First-principles data

Q: What does r²SCAN+rVV10 give for Pb2AsI in R-3m?
A: The bulk resistivity times mean free path along the axis where the product is largest is 694 ×10⁻¹⁶ Ω m².

Task: estimate the r2SCAN result for Mg2Au4ZnSn in R-3m.
Answer: density of states at the Fermi energy including spin-orbit interaction 0.25 per eV per atom

Q: What does r2SCAN give for Au2Zn2Sn in I4/mmm?
A: The imaginary dielectric function ε_2 (interband only) at 0.5 eV is 78, the imaginary dielectric function ε_2 (interband only) at 0.75 eV is 77, the imaginary dielectric function ε_2 (interband only) at 1 eV is 61, the imaginary dielectric function ε_2 (interband only) at 1.25 eV is 48, the imaginary dielectric function ε_2 (interband only) at 1.5 eV is 31 and the imaginary dielectric function ε_2 (interband only) at 2 eV is 19.

Q: What does r2SCAN give for YIrSn in Pnma?
A: The mean Bader atomic volume of yttrium is 15.2 Å^3, the mean Bader atomic volume of iridium is 27.6 Å^3 and the mean Bader atomic volume of tin is 20.9 Å^3.

Q: What does r²SCAN shifted to the HSE06 gap give for CsScH2As2O8 in P-1?
A: The refractive index n (λ → ∞) is 1.68, the ε_inf is 2.81, the index of refraction n for 589 nm light is 1.70, the birefringence Δn at long wavelengths is 0.039, the Δn(589 nm) is 0.041 and the Abbe number V_d is 53.

Q: What does r2SCAN give for TaNiB in P21/m?
A: The plasma energy ħω_p is 1.98 eV, the Fermi velocity v_F (rms) is 2.38 ×10⁵ m/s, the resistivity–mean free path product (ρλ) is 32.2 ×10⁻¹⁶ Ω m², the lowest plasma frequency ω_p is 1.46 eV, the highest plasma frequency ω_p in any direction is 2.63 eV and the ρ_0λ along the best axis is 20.2 ×10⁻¹⁶ Ω m².

Q: What does r2SCAN give for Li2IrSi3 in P63/mmc?
A: The plasma energy ħω_p is 4.13 eV, the Fermi velocity v_F (rms) is 6.14 ×10⁵ m/s, the resistivity–mean free path product (ρλ) is 18.2 ×10⁻¹⁶ Ω m², the lowest plasma frequency ω_p is 3.91 eV, the highest plasma frequency ω_p in any direction is 4.53 eV and the ρ_0λ along the best axis is 16.1 ×10⁻¹⁶ Ω m².

Task: estimate the r2SCAN result for Ti5CuSb3 in P63/mcm.
Answer: density of states at the Fermi energy including spin-orbit interaction 0.53 per eV per atom

Task: estimate the r2SCAN result for Mn4FeGa in C2/m.
Answer: atomic volume 13.3 Å^3/atom

Task: estimate the r2SCAN result for Y2PdPt in P21/m.
Answer: electronic density of states at the Fermi level N(E_F) 0.60 per eV per atom

Q: What does r2SCAN give for ordered Cs0.5Rb0.125K0.375F in R-3m?
A: The energy separation between the two highest valence bands is 0.01 eV.

Task: estimate the r²SCAN+U result for RbKNpBr6 in P-31c.
Answer: band center ε_5f − E_VBM of occupied Np states -0.93 eV, occupation n_4p per Br atom 5.4 and band center ε_4p − E_VBM of occupied Br states -1.10 eV

Q: What does r²SCAN+U give for Ba3SrMo2O9 in P-3m1?
A: The electron effective mass in the ab plane is 1.3 m_e and the electron m* (∥ c) is 1.3 m_e.

Task: estimate the r2SCAN result for TiFe5Co6 in Cmmm.
Answer: NN Fe–Co separation 2.45 angstrom and NN Ti–Co separation 2.50 angstrom

Q: What does r2SCAN give for MgAuGa in Pnma?
A: The atomic volume is 18.0 Å^3/atom.
As measured, MgAuGa (P-62m) has a volume of 17.62 Å³/atom (296 K, diffraction).

Q: What does r2SCAN give for Ag4AuZn5 in P4/mmm?
A: The unscreened plasma energy of the conduction electrons is 8.89 eV, the smallest principal Drude plasma energy ħω_p is 8.58 eV, the plasmonic quality factor −ε_1/ε_2 at 633 nm is 3.2, the solar absorptance of an opaque sample is 17 %, the visible light transmittance of a 10 nm film is 42 % and the width of the hyperbolic frequency range is 0.00 eV.